When HgZn2Te3 (mercury zinc telluride) (space group Cc) is calculated with r2SCAN meta-GGA, the refractive indices for light polarised (at θ = 39° from z and φ = 180° from x) is 3.030, the refractive indices for light polarised (along b) is 3.049 and the refractive indices for light polarised (at θ = 51° from z and φ = 0° from x) is 3.069.
We ran r2SCAN and r2SCAN+rVV10 on AgCd2InS4 (space group I-42m) and found that its refractive indices for light polarised (across c) is 2.451 and its refractive indices for light polarised (along c) is 2.438.
When BiGeF5 (space group P1) is calculated with r2SCAN meta-GGA, the refractive indices for light polarised (at θ = 77° from z and φ = −177° from x) is 1.693, the refractive indices for light polarised (at θ = 16° from z and φ = −34° from x) is 1.707 and the refractive indices for light polarised (at θ = 81° from z and φ = 90° from x) is 1.733.
When alpha-cristobalite SiO2 (space group P41212) is calculated with r2SCAN meta-GGA, the refractive indices for light polarised (across c) is 1.485 and the refractive indices for light polarised (along c) is 1.481. In the lab, it shows a refractive index of 1.487 (at 589 nm, in the basal plane) and a refractive index of 1.482 (low cristobalite, at 589 nm, along c).